Simulation summary

With DFT (PBEsol), we obtain for Sc₃RhRu₂Ge₃ (space group Amm2) a volume of 16 Å3/atom.

With PET-OMat-S+D3(BJ) (machine-learned potential), we obtain for Ba₃ZrTi₂O₉ (space group Amm2) (+0.5% equibiaxial strain in (001)) a volume of 14 Å3/atom.

With DFT (PBEsol), we obtain for ScAg2O4 (space group I41/a) (-0.75% uniaxial strain along [001]) a volume of 11 Å3/atom.

Calculations on hafnium mononitride (space group P6₃/mmc) (uniaxial [0001] strain of -1.5%) with r2SCAN+rVV10 yield a volume of 11 Å3/atom. As measured, unstrained HfN (Fm-3m) has a volume of 11.53 Å³/atom (diffraction).

Calculations on La₂ZrN₂Se₂ (space group I4/mmm) with PET-OMat-S+D3(BJ) (machine-learned potential) yield a volume of 20 Å3/atom.

With r2SCAN meta-GGA, we obtain for SrRuO3 (space group I4/mcm) (at 1.5 GPa) a volume of 12 Å3/atom. When SrRuO3 (Pnma) at ambient pressure is measured, the volume is 12.08 Å³/atom (diffraction).

Calculations on Ti₄MoIr₃ (space group I4/mmm) with PET-OMat-S (machine-learned potential) yield a volume of 15 Å3/atom.

With r2SCAN meta-GGA, we obtain for NpPd₂Si₂ (space group I4/mmm) (+1.2% equibiaxial strain in (110)) (remark: not the ground state) a volume of 18 Å3/atom.

With r2SCAN meta-GGA, we obtain for titanium monocarbide (space group P6̄m2) a volume of 11 Å3/atom. In the lab, TiC (Fm-3m) shows a volume of 10.13 Å³/atom (diffraction).

With DFT (PBEsol), we obtain for SnGeSi8 (space group Imm2) a volume of 22 Å3/atom.

Calculations on RbMg₄As₃ (space group P4/mmm) with DFT (PBEsol) yield a volume of 26 Å3/atom.

With DFT (PBEsol), we obtain for TaMo₇ (space group P4/mmm) (uniaxial [110] strain of -0.8%) a volume of 16 Å3/atom.

With HISS, we obtain for TaTi₂SiC₄ (space group P3m1) (-4.5% equibiaxial strain in (101̄0)) a volume of 12 Å3/atom.

Calculations on Ag7Pb3 (space group C2/m) (at 5 GPa) with SevenNet-l3i5 (machine-learned potential) yield a volume of 20 Å3/atom.

Calculations on SrCaCu₂O₄ (space group I4/mmm) with PET-OMat-S (machine-learned potential) yield a volume of 13 Å3/atom.

Calculations on YRu₃AlBi (space group P6̄m2) with PET-OMat-S (machine-learned potential) yield a volume of 19 Å3/atom.